First-principles data

crystal & space group & case & functional & result & measured \\
\hline
In$_3$Ga$_3$Sb$_2$P$_4$ & Cm, no. 8 & +1.6% biaxial strain parallel to (001) & hybrid DFT (HSE06) & calculated minimum direct energy gap 0.701 eV & - \\
HfSi$_5$C$_6$ & R3, no. 146 & (0001)-plane biaxial strain: +3%, cell clamped out of plane & hybrid DFT (HSE06) & calculated minimum direct energy gap 3.062 eV & - \\
SnGe$_3$S$_4$ & Pm, no. 6 & - & hybrid DFT (HSE06) & calculated minimum direct energy gap 1.788 eV & Ge0.75Sn0.25S (Pnma): smallest direct gap 1.43 eV (nanostructure, diffuse reflectance) \\
two-layer pseudowollastonite (CaSiO$_3$) & C2/c, no. 15 & uniaxially strained by +1.2% along [001] & M06-SX & calculated minimum direct energy gap 6.811 eV & - \\
Pb2SnS2Te & P-3m1 & -1.2% uniaxial strain along [0001] & DFT (r2SCAN) & calculated minimum direct energy gap 0.422 eV & - \\
Cd$_2$Zn$_2$SeS$_3$ & C2, no. 5 & with the lattice vectors of Mg$_2$Zn$_2$SeS$_3$ & WC & calculated minimum direct energy gap 1.265 eV & - \\
Li$_3$NbO$_4$ & I$\bar{4}$2m, no. 121 & - & DSH & calculated minimum direct energy gap 9.061 eV & - \\
Tl$_3$OCl & C2/m, no. 12 & - & hybrid DFT (HSE06) & calculated minimum direct energy gap 1.177 eV & - \\
MgIn$_2$SnAs$_4$ & I$\bar{4}$2m, no. 121 & at a pressure of 0.5 GPa & DFT (r2SCAN) & calculated minimum direct energy gap 0.644 eV & - \\
In$_2$Al$_2$P$_3$Sb & R3m, no. 160 & -1% biaxial strain parallel to (11$\bar{2}$0) & DFT (PBEsol) & calculated minimum direct energy gap 0.398 eV & - \\
TiGeO$_4$ & I$\bar{4}$m2, no. 119 & (110)-plane biaxial strain: -3.6%, cell clamped out of plane & DFT (PBEsol) & calculated minimum direct energy gap 2.740 eV & - \\
CdAlSbSe & R3m, no. 160 & -1% biaxial strain parallel to (0001) & hybrid DFT (HSE06) & calculated minimum direct energy gap 1.212 eV; E(ε) − E(0) 1.925 meV atom⁻¹; mean in-plane stress σ$_∥$ (positive = tensile) -1.074 GPa & - \\